With DFT (PBE), we obtain for CdS2Zn (P3m1, no. 156) ((0001) in-plane biaxial strain of -1.5%) (remark: doubtful) an average high-frequency dielectric constant of 6.119 and an orientationally averaged refractive index in the long-wavelength limit of 2.474.
Measurements on ZnO (P63mc) find an electronic permittivity of 3.7. With DFT-LDA, we obtain for wurtzite ZnO (P63mc) (remark: doubtful) an average high-frequency dielectric constant of 5.280.
Calculations on Al2GaInO6 (R3, no. 146) ((0001) in-plane biaxial strain of +3%) with BLYP+D3(BJ) yield an average high-frequency dielectric constant of 4.150, an orientationally averaged refractive index in the long-wavelength limit of 2.037 and an optical anisotropy Δn (ne − no) of -0.074.
Calculations on Al2In3N6Sc (P31m, no. 157) (-2.4% uniaxial deformation along [11-20], cell otherwise fixed) with DFT (PBE) (remark: doubtful) yield an average high-frequency dielectric constant of 6.392 and an orientationally averaged refractive index in the long-wavelength limit of 2.528.
In experiments on GeO2 (P42/mnm), the electronic permittivity is 4.4 (along c) and the refractive index is 2.016 (crystalline, 6-coordinated Ge, at 589 nm, mean over crystal directions if anisotropic). Calculations on rutile GeO2 (P42/mnm) (started as rutile) with DFT (PBE) yield an average high-frequency dielectric constant of 4.360 and an orientationally averaged refractive index in the long-wavelength limit of 2.088.
With PBE+D3(BJ), we obtain for O1-NiO2 (P-3m1) (-1% biaxial strain in the (0001) plane) (remark: doubtful) an average high-frequency dielectric constant of 12.54.
Calculations on CdK4P2 (R-3m, no. 166) (+0.8% uniaxial strain parallel to [11-20]) with r2SCAN meta-GGA (remark: doubtful) yield an average high-frequency dielectric constant of 4.459 and an orientationally averaged refractive index in the long-wavelength limit of 2.112.
When MgO (Fm-3m) is measured, the electronic permittivity is 3.01 (single crystal, two-oscillator Lorentz fit, IR reflectance dispersion analysis) and the refractive index is 1.736 (fcc, at 589 nm). Calculations on MgO (Fm-3m, no. 225) with DFT (PBE) yield an average high-frequency dielectric constant of 3.238, an orientationally averaged refractive index in the long-wavelength limit of 1.800 and an optical anisotropy Δn (ne − no) of 0.000.
With DFT (PBE), we obtain for CdMgTe2 (P3m1, no. 156) (remark: doubtful) an average high-frequency dielectric constant of 6.819 and an orientationally averaged refractive index in the long-wavelength limit of 2.611.
Calculations on I2Li4PbSe2 (P4/mmm, no. 123) (+1.2% uniaxial strain parallel to [100]) with DFT (PBE) (remark: doubtful) yield an average high-frequency dielectric constant of 5.679 and an orientationally averaged refractive index in the long-wavelength limit of 2.383.
With DFT (PBEsol), we obtain for HgF2 (Fm-3m) (at 5 GPa) (remark: doubtful) an average high-frequency dielectric constant of 3.861.
Calculations on In3N4Sc (P3m1, no. 156) with DFT-LDA (remark: doubtful) yield an average high-frequency dielectric constant of 9.001 and an orientationally averaged refractive index in the long-wavelength limit of 3.000.
Calculations on K2NiF4-type Ba2O4Pb with DFT-LDA yield an average high-frequency dielectric constant of 5.304 and an orientationally averaged refractive index in the long-wavelength limit of 2.303.
Calculations on BN2Sc (P3m1, no. 156) (constrained to the AlBN2 lattice) with DFT (PBEsol) yield an average high-frequency dielectric constant of 8.431.
With PBEsol+D3(BJ), we obtain for LiBC (P63/mmc) an average high-frequency dielectric constant of 11.84 and an orientationally averaged refractive index in the long-wavelength limit of 3.441.
In the lab, unstrained AlN (P63mc) shows an electronic permittivity of 4.6. Calculations on wurtzite AlN (-1.6% uniaxial strain parallel to [11-20]) with DFT (PBE) yield an average high-frequency dielectric constant of 4.513.
With DFT-LDA, we obtain for InN2Sc (P3m1, no. 156) ((0001) in-plane biaxial strain of +1.5%) an average high-frequency dielectric constant of 7.055.
In the lab, unstrained TiO2 (rutile, P42/mnm) shows an electronic permittivity of 7.33 (low temperature) and a refractive index of 2.62 (smaller of the two principal indices). With DFT (PBEsol), we obtain for rutile TiO2 (P42/mnm) (+1% biaxial strain in the (001) plane, other dimensions held) an average high-frequency dielectric constant of 7.939 and an orientationally averaged refractive index in the long-wavelength limit of 2.818.
Calculations on HfO8Ti3 (C222, no. 21) with r2SCAN+D3(BJ)-ATM yield an average high-frequency dielectric constant of 5.426 and an orientationally averaged refractive index in the long-wavelength limit of 2.329.
Measurements on ZnS (F-43m) find an electronic permittivity of 5.13 and a refractive index of 2.37 (at 589 nm). Measurements on ZnS (wurtzite, P63mc) find a size of the birefringence of 0.004 (single crystal, at 1400 nm). With DFT (PBEsol), we obtain for zinc blende ZnS (F-43m) an average high-frequency dielectric constant of 6.079, an orientationally averaged refractive index in the long-wavelength limit of 2.466 and an optical anisotropy Δn (ne − no) of 0.000.
Measurements on BrLi (Fm-3m) find an electronic permittivity of 3.16 (NaCl structure, 290 K) and a refractive index of 1.784 (at 589 nm, 298 K). With PBE+D3, we obtain for NaCl-type BrLi an average high-frequency dielectric constant of 3.489, an orientationally averaged refractive index in the long-wavelength limit of 1.868 and an optical anisotropy Δn (ne − no) of 0.000.
With DFT (PBEsol), we obtain for In2Al3P5 (Imm2) (+2% biaxial strain in the (100) plane) (remark: doubtful) an average high-frequency dielectric constant of 9.439.
Calculations on C2PbSi (P3m1, no. 156) (constrained to the SnSiC2 lattice) with DFT (PBE) (remark: doubtful) yield an average high-frequency dielectric constant of 9.382 and an orientationally averaged refractive index in the long-wavelength limit of 3.063.
With PBE+D3(BJ), we obtain for BiFTe (P63mc, no. 186) an average high-frequency dielectric constant of 9.746, an orientationally averaged refractive index in the long-wavelength limit of 3.122 and a lowest optical phonon frequency at Γ (imaginary shown as negative) of 10.46 cm^-1.
Experimentally, unstrained CdS (P63mc) has an electronic permittivity of 5.23 and a refractive index of 2.5 (average index). Calculations on wurtzite CdS (-1.6% uniaxial strain parallel to [11-20]) with DFT (PBEsol) (remark: doubtful) yield an average high-frequency dielectric constant of 6.290 and an orientationally averaged refractive index in the long-wavelength limit of 2.508.
With DFT (PBEsol), we obtain for ClHLi2Se (Imma, no. 74) an average high-frequency dielectric constant of 3.020 and an orientationally averaged refractive index in the long-wavelength limit of 1.738.
Calculations on HfO4Zr (P-4m2, no. 115) ((100) in-plane biaxial strain of +3%) with DFT-LDA yield an average high-frequency dielectric constant of 5.205 and an orientationally averaged refractive index in the long-wavelength limit of 2.281.
Measurements on unstrained AlP (F-43m) find an electronic permittivity of 7.54. Calculations on 2H-AlP (+2% uniaxial strain parallel to [1-100]) with PBE+D4 yield an average high-frequency dielectric constant of 8.225.
Calculations on Ca2F6Sr (I4/mmm, no. 139) with DFT (PBEsol) yield an average high-frequency dielectric constant of 2.274, an orientationally averaged refractive index in the long-wavelength limit of 1.508 and an optical anisotropy Δn (ne − no) of 0.002.
In the lab, N4Si3 (amorphous) shows an electronic permittivity of 4.2. With DFT (PBEsol), we obtain for willemite-II N4Si3 (I-43d, no. 220) an average high-frequency dielectric constant of 4.722.
Calculations on BiBr8Ta (P2/m, no. 10) with PBE+D3(BJ) (remark: doubtful) yield an average high-frequency dielectric constant of 6.249 and an orientationally averaged refractive index in the long-wavelength limit of 2.500.
In experiments on unstrained O3PbTi (P4mm), the electronic permittivity is 6.25 and the refractive index is 2.6977 (at 589 nm). Calculations on tetragonal O3PbTi ((001) in-plane biaxial strain of +3%) with DFT (PBEsol) yield an average high-frequency dielectric constant of 7.630 and an orientationally averaged refractive index in the long-wavelength limit of 2.762.